Calculations on the (11-20) facet of ScVC₂ (space group R-3m) (9.2 Å slab) with RPBE (remark: doubtful: it includes the strain energy of another functional's geometry) yield a surface energy of 2.11 J/m^2.
Calculations on TiS2 (space group P-3m1) with DFT-LDA yield a N(E) within ~0.2 eV of E_F of 0.210 states/eV per atom and a ⟨v_F⟩ of 3.933 10⁵ m/s.
Calculations on the (1 0 0) facet of rutile-type SiO₂ (16.9 Å slab) with HSE06@PBE yield a VBM depth below vacuum of 9.92 eV. Experimentally, SiO2 (amorphous) has an ionisation energy of 9.4 eV.
Calculations on the (1 0 0) facet of BaYAs (space group I4/mmm) (4.5 Å slab) with GGA-PBE yield a N(E) within ~0.2 eV of E_F of 1.832 states/eV per atom.
Calculations on Ru₄Co₃ (space group R-3m) with SevenNet-l3i5 (machine-learned potential) (remark: without LO-TO splitting) yield a maximum zone-center phonon frequency (no LO-TO splitting) of 323 cm^-1.
Calculations on GdAl₂GaO₆ (space group Cm) with GGA-PBEsol yield a maximum spin magnetic moment on a single atom of 6.768 μB.
Calculations on SnSi₃O₈ (space group P2) with GGA-PBEsol yield a B_0 of 272 GPa.
Calculations on neutral silicon on the germanium site (Si_Ge) in Pt₃NiGeSi₃ (space group Pm) (32-atom host supercell) with GGA-PBE yield a mean outward NN displacement Δr around the defect of -0.066 Å and a largest displacement of a host atom of 0.090 Å.
With DFT-LDA, we obtain for the (1 1 0) facet of ThSiO₄ (space group I4₁/amd) (5.0 Å slab) (remark: doubtful: it includes the strain energy of another functional's geometry) a surface energy of 1.34 J/m^2.
With PET-OMAD-S (machine-learned potential), we obtain for Si₅C₃ (space group P-43m) a cell volume per atom of 12.5 A^3/atom.
Calculations on Cs3Mg3BrCl8 (space group Cm) with r²SCAN yield a reciprocal of the direction-averaged inverse hole effective mass of 1.653 m_e and a mixing energy relative to CsMgCl₃ and CsMgBr₃ in the R-3m structure of 2.265 meV per atom.
With SevenNet-l3i5 (machine-learned potential), we obtain for RbScO₂ (space group P6₃/mmc) a cell volume per atom of 15.1 A^3/atom. Measurements on it find a volume of 14.63 Å³/atom (diffraction).
Calculations on SnGe₃Si₂N₈ (space group Pm) with GGA-PBEsol yield an a-axis lattice constant of 7.970 Å, a lattice parameter b of 3.072 Å and a c-axis length of 8.073 Å.
Calculations on CdI2-type HfS₂ with MACE-MPA-0+D3(BJ) (machine-learned potential) yield a cell volume per atom of 21.6 A^3/atom.
Calculations on the (11-20) facet of InAlAsSb (space group P3m1) (4.3 Å slab) with DFT-LDA yield a conduction band minimum below the vacuum level of 3.83 eV.
Calculations on a neutral niobium monovacancy (V_Nb) in NbTi₃Si₄ (space group Pmmm) (32-atom host supercell) with GGA-PBEsol yield a N(E) within ~0.4 eV of E_F of 0.657 states/eV per atom.